First-principles data

Compound  Symmetry  System  observed  Method  Remark  Result
La4FeZnO8  P1  -  -  r2SCAN  -  largest spin moment on one atom 3.570 μB
In3Se2S  Cm  +2% biaxial strain in the (100) plane, other dimensions held  -  LDA  doubtful: the gap is so narrow that the bands may be inverted  hole mass (harmonic mean over directions) 0.084 m_e
PbSrHf2O6  P4mm  -  -  PBE  -  volume 14.5 Å³ per atom
WGeSi  Amm2  +2% uniaxial strain along [010]  -  PBE  -  volume 14.8 Å³ per atom
Li2AgVO4  P-6m2  -  -  PET-MAD-S 1.6 (machine-learned potential)  without LO-TO splitting  highest zone-center phonon frequency 791 cm⁻¹
LaGaO3  Imma  +0.75% uniaxial strain along [001]  unstrained LaGaO3 (Pnma): volume 11.78 Å³/atom (diffraction)  PBE+D3  -  volume 12.2 Å³ per atom
TiNb6N7  R-3m  -  -  PET-OMat-S (machine-learned potential)  -  elastic constant C44 151.8 GPa; Poisson's ratio (Hill average) 0.365; longitudinal speed of sound in a polycrystal 7.052 km/s; transverse speed of sound in a polycrystal 3.255 km/s; elastic Debye temperature 493.3 K
rutile VO2  P4_2/mnm  -  -  LAK  -  density of states within about 0.2 eV of the Fermi level 0.424 states/eV per atom; spin polarisation near the Fermi level 100 %; largest spin moment on one atom 1.119 μB
Na2TaNbO6  R3  +2% biaxial strain in the (0001) plane, other dimensions held  -  PBE  doubtful  hole mass (harmonic mean over directions) 2.516 m_e
diamond-cubic Si  Fd-3m  at 10 GPa  -  LAK  -  enthalpy relative to the Pm-3m structure -376.4 meV/atom
TaZr2C3  P-6m2  -  -  PBEsol  -  density 7.769 g/cm³; mean distance to the nearest neighbour 2.191 Å; lattice constant a 3.794 Å; lattice constant c 13.70 Å; mean distance from the Zr site to its 5 nearest neighbours 2.236 Å
Si3GeC2  Cc  -  -  r2SCAN  -  volume 13.3 Å³ per atom
PtAsF  -  ultrathin sheet, +0.75% uniaxial strain in its plane, at right angles to a shortest lattice vector  -  PBEsol  -  energy relative to the unstrained cell 0.167 meV/atom; uniaxial stress, positive in tension 0.321 N/m
ZrCd3  Pm-3m  -  -  AM05  -  formation energy -0.21 eV per atom
VSiC2  P3m1  -  -  PW91  -  net magnetic moment 0.07 μB per atom
Cd3S2Se  P-3m1  -  -  r2SCAN  -  calculated smallest direct gap 0.954 eV
GeSi2N4  Cc  -  -  PBEsol  doubtful: it includes the strain energy of another functional's geometry  formation energy -0.75 eV per atom
PdPtCo2O4  C2/m  +1.5% biaxial strain in the (100) plane  -  PBEsol  -  volume 10.3 Å³ per atom
Sc2GaAlO6  R3  +2.25% shear strain between [0001] and [1-100]  -  PBE  -  calculated band gap 4.40 eV
SnTeO4  Cmmm  -  -  MACE-MPA-0+D3(BJ) (machine-learned potential)  -  volume 13.6 Å³ per atom
Mn3Ag2Cu5  P4/mmm  -  -  LDA  -  net magnetic moment 1.07 μB per atom
Rb2SrSnIBr5  Pmmm  -  -  PBEsol  -  volume 41.3 Å³ per atom
SrSnTi2O6  P4/mmm  at 2 GPa  -  CHGNet 0.3.0 (machine-learned potential)  -  volume 12.1 Å³ per atom
CuIn4  I4/mmm  -  -  r2SCAN  -  density of states within about 0.2 eV of the Fermi level 0.383 states/eV per atom
C15 CaRh2  -  at 5 GPa  -  PET-OMat-S (machine-learned potential)  -  lowest optical phonon at the zone centre (negative if imaginary) 79.00 cm⁻¹
RuCoNiGe6  P3m1  -  -  SevenNet-l3i5 (machine-learned potential)  -  formation energy -0.19 eV per atom
Ga6PNAs3Sb  Cm  +1% biaxial strain in the (010) plane  -  PBE  -  volume 22.1 Å³ per atom
MgZn3O4  Pm  +0.75% biaxial strain in the (010) plane  -  r2SCAN  -  longest distance from Mg to its first shell of neighbours 1.974 Å; strain normal to the (010) plane -0.653 %
Ba2SnTiO6  Amm2  -  -  PBEsol  -  calculated band gap 2.24 eV
Ni3Fe  I4/mmm  +2.4% biaxial strain in the (001) plane  unstrained Ni3Fe (Pm-3m): volume 11.14 Å³/atom (diffraction)  EAM (force field)  -  volume 10.6 Å³ per atom
MgCd2ZnS4  P3m1  -  -  PBEsol  -  mean electron effective mass 0.17 electron masses
Ag2CO3  P-1  on the lattice of Na2CO3  -  PBE  -  mean distance to the nearest neighbour 1.612 Å; mean distance from the Ag site to its first shell of neighbours 2.543 Å